Calculated properties

When the (010) surface of scotlandite (PbSO₃) (8.0 Å film) is calculated with DFT-PBEsol, the electron affinity (EA) is 3.46 eV.
We ran PBEsol+D3(BJ) on a freestanding sheet of γ-InSe (2 layers) and found that its electron affinity (EA) is 4.47 eV. As measured, InSe (layered, R3m) has an electron affinity of 4.45 eV (few layers).
We ran DFT-PBEsol on the (010) surface of RbYCdAs2 in Cmc21 (15.0 Å film) and found that its electron affinity (EA) is 3.11 eV.
When the (11-20) surface of CdZnO2 in R3m (3.4 Å film) is calculated with DFT (r2SCAN), the electron affinity (EA) is 3.71 eV.
When the (110) surface of orthorhombic tridymite (SiO₂) in C222₁ (13.2 Å film) is calculated with PBE+D3(BJ), the electron affinity (EA) is 5.00 eV. Experimentally, SiO2 (amorphous) has an electron affinity of 0.9 eV (298 K).
When the (110) surface of zinc-blende CuCl (9.6 Å film) is calculated with HSE06+D3(BJ), the electron affinity (EA) is 3.77 eV.
When a freestanding sheet of W₂MoS₃Se₃ is calculated with DFT (r2SCAN) (remark: doubtful), the electron affinity (EA) is 3.63 eV.
When a freestanding sheet of skippenite (Bi₂Se₂Te) (1 layer) is calculated with DFT-PBEsol, the electron affinity (EA) is 4.60 eV.
When the (100) surface of orthorhombic platinum germanide Pt₃Ge₂ in Cmcm (3.5 Å film) is calculated with DFT-PBE, the electron affinity (EA) is 4.79 eV.
We ran DFT-PBEsol on a freestanding sheet of CrSiTe₃ and found that its electron affinity (EA) is 4.57 eV.
We ran optB88-vdW on a freestanding sheet of monoclinic Hf₂ZrS₂Se₄ in Cm (1 layer) and found that its electron affinity (EA) is 5.27 eV.
We ran PBE+D3(BJ) on a freestanding sheet of rhombohedral ordered GaTe₀.₅Se₀.₅ in R3m (3 layers) (remark: doubtful) and found that its electron affinity (EA) is 3.86 eV.
When the (11-20) surface of CdHgS2 in P3m1 (4.2 Å film) is calculated with HSE06@PBE, the electron affinity (EA) is 3.85 eV.
We ran DFT-PBEsol on the (001) surface of high-temperature clinoenstatite (MgSiO₃) in C2/c (9.8 Å film) and found that its electron affinity (EA) is 3.18 eV.
When the (11-20) surface of rhombohedral ordered Mg₀.₅Zn₀.₅O in R3m (6.5 Å film) is calculated with PBE+D3(BJ), the electron affinity (EA) is 3.60 eV.
We ran PBE+D3 on the (110) surface of H₄NBr phase IV (14.0 Å film) and found that its electron affinity (EA) is 1.48 eV.
We ran rev-vdW-DF2 on a freestanding sheet of α-SnSe in Pnma (1 layer) (remark: doubtful: the k-points may have missed a band edge, or a crossing of bands) and found that its electron affinity (EA) is 3.50 eV. Experiment gives SnSe (orthorhombic (GeS-type, Pnma)) an electron affinity of 4.03 eV ((100) face, photoemission plus optical absorption).
When the (11-20) surface of Sc2InAlN4 in P3m1 (3.5 Å film) is calculated with HSEsol, the electron affinity (EA) is 2.42 eV.
We ran hybrid DFT (HSE06) on the (001) surface of monoclinic ordered Ge₀.₅Si₀.₅O₂ in P2₁/c (9.4 Å film) and found that its electron affinity (EA) is 4.12 eV.
When the (100) surface of orthorhombic MgSiN2 in Pna21 (13.3 Å film) is calculated with revPBE, the electron affinity (EA) is 2.39 eV.
When the (11-20) surface of rhombohedral titanium platinum nickel germanide Ti₂PtNiGe₂ in R3m (8.1 Å film) is calculated with DFT (LDA), the electron affinity (EA) is 4.37 eV.
When the (010) surface of CdZnSe2 in Cm (6.2 Å film) is calculated with PBE0@PBE, the electron affinity (EA) is 3.28 eV.
When the (010) surface of orthorhombic cesium telluride Cs₂Te in Pnma (8.6 Å film) is calculated with DFT-PBEsol, the electron affinity (EA) is 1.70 eV. Measurements on Cs2Te (Pnma) find an electron affinity of 0.2 eV (p-type).
We ran HSE06@PBE on a slab cut parallel to the (11-20) plane of ordered Cd₀.₂₅Zn₀.₇₅S (about 8 Å thick (on the ordered crystal's own axes), with Te for the outermost S) and found that its electron affinity (EA) is 3.48 eV.
When the (110) surface of cubic cesium potassium sulfide CsKS in F-43m (5.5 Å film) is calculated with DFT (r2SCAN), the electron affinity (EA) is 0.90 eV.
When a freestanding sheet of Hf₄S₄TeSe₃ is calculated with DFT-PBEsol, the electron affinity (EA) is 5.00 eV.
We ran DFT (LDA) on a sheet of Mg2H2O3 in P-3m1 (2 layers) and found that its electron affinity (EA) is 1.11 eV.
When the (100) surface of orthorhombic scandium tantalum oxide ScTaO₄ in Cmmm (13.3 Å film) is calculated with DFT-PBE, the electron affinity (EA) is 5.80 eV.
When a sheet of 4H-SnS2 in P63mc (1 layer) is calculated with HSE06@PBE, the electron affinity (EA) is 4.94 eV. Experimentally, SnS2 (P-3m1) has an electron affinity of 4.16 eV (single crystal, 300 K, slight surface contamination, possible band bending, XPS and IPES).
When the (11-20) surface of In2Al3Sb5 in R3m (8.9 Å film) is calculated with DFT-PBEsol, the electron affinity (EA) is 4.07 eV.
We ran DFT (r2SCAN) on the (010) surface of orthorhombic Zn₃S₂Se in Imm2 (17.3 Å film) and found that its electron affinity (EA) is 3.56 eV.
We ran DFT-PBEsol on the (11-20) surface of rhombohedral In₃Al₂P₂As₃ in R3m (8.3 Å film) and found that its electron affinity (EA) is 4.07 eV.